Calculated properties

compound & space group & system & method & result & experimental value \\
\hline
Ni$_{5}$Zn$_{8}$(110) slab & I-43m & nonmagnetic calculation & DFT (r2SCAN) & E$_{vac}$ − E$_{F}$ 4.7 eV & - \\
Te2Se & P63mc & - & r²SCAN+rVV10 & theoretical density 6.05 g/cm3; formation energy ΔE$_{cp}$ relative to the most competing phases 54 meV atom⁻¹; atomization energy per atom 2.51 eV/atom & - \\
AgCuReCl6 & P21 & (001) surface, slab: large & the study of adsorption in HSE06 (starting from r²SCAN+rVV10's structures) & HSE06 adsorption energy of CO -0.68 eV & - \\
V4Ni2Pt3 & Immm & - & DFT (r2SCAN) & K$_{0}$ 215 GPa & - \\
Cl$_{38}$FHK$_{8}$PbSn$_{7}$Sr$_{8}$ & P1 & - & hybrid DFT (HSE06) & calculated bandgap 4.0 eV & - \\
C$_{2}$HfTa$_{2}$(01-15) slab & R-3m & - & DFT (r2SCAN) & E$_{surf}$ 2.3 J/m² & - \\
BaCsI$_{3}$ & Pnma & - & DFT (r2SCAN) & magnetic moment per atom 0.0 μB/atom & - \\
In4As3Se & I-42m & - & r²SCAN+rVV10 & theoretical density 5.37 g/cm3; formation energy ΔE$_{cp}$ relative to the most competing phases 104 meV atom⁻¹; atomization energy per atom 3.14 eV/atom; D(E$_{F}$) 0.27 per eV per atom & - \\
Th2Ge3Te & Ama2 & - & DFT (r2SCAN) & elastic shear modulus 44 GPa; Young's modulus 113 GPa & - \\
As$_{2}$Ge$_{3}$Te$_{6}$ & P6$_{3}$mc & - & rev-vdW-DF2 & volume per atom 28 Å^3/atom & - \\
FGa$_{5}$O$_{9}$Ti(001) slab & C2/m & - & band alignment in G0W0 (on r²SCAN's bands) & G0W0 ionization potential 11.29 eV; one-shot GW electron affinity at the most stable facet 6.34 eV & - \\
GaO$_{4}$V & Cmcm & - & hybrid DFT (HSE06) & calculated bandgap 4.9 eV & - \\
Ga$_{3}$Tb & Pm-3m & - & DFT (r2SCAN) & ΔE$_{f}$ -0.6 eV/atom & - \\
O$_{3}$SrTa & I4/mcm & - & DFT (r2SCAN) & K$_{0}$ 192 GPa & - \\
Li3TaSe4 & I-43m & - & HSEsol & calculated direct band gap 2.01 eV; bandgap calculated with spin–orbit coupling (SOC) 1.84 eV; theoretical density 5.61 g/cm3; formation energy ΔE$_{cp}$ relative to the most competing phases 7 meV atom⁻¹ & - \\
Ca$_{2}$GeSnTe$_{4}$ & R-3m & - & DFT (r2SCAN) & theoretical density 5.17 g/cm3; formation energy ΔE$_{cp}$ relative to the most competing phases 82 meV atom⁻¹; atomization energy per atom 3.51 eV/atom & - \\
Co9ReO4(OH)17 & P3m1 & - & r²SCAN+U+rVV10 & theoretical density 3.18 g/cm3; formation energy ΔE$_{cp}$ relative to the most competing phases 32 meV atom⁻¹ & - \\
Cs$_{2}$Pd$_{3}$(0001) slab & R-3m & - & DFT (r2SCAN) & E$_{surf}$ 0.0 J/m² & - \\
CsHSe & Pnna & - & hybrid DFT (HSE06) & calculated bandgap 3.9 eV & - \\
π-GeS & P213 & - & r²SCAN+rVV10 & calculated bandgap 1.6 eV & GeS (Pnma): band gap = 1.59 eV (single crystal, room-temperature absorption) \\
CaPt$_{17}$S$_{36}$ & P2/m & - & HSE06+D3 & calculated bandgap 1.0 eV & - \\
perovskite LaN$_{3}$W & - & V$_{N}^{0}$, N-rich chemical potentials & DFT (r2SCAN) & defect formation energy 1.7 eV & - \\
Ac$_{5}$Si$_{3}$(10-12) slab & P6$_{3}$/mcm & - & DFT (r2SCAN) & E$_{surf}$ 0.7 J/m² & - \\
As$_{3}$CdGa$_{3}$Te & P6$_{3}$mc & - & DFT (r2SCAN) & K$_{0}$ 59 GPa & - \\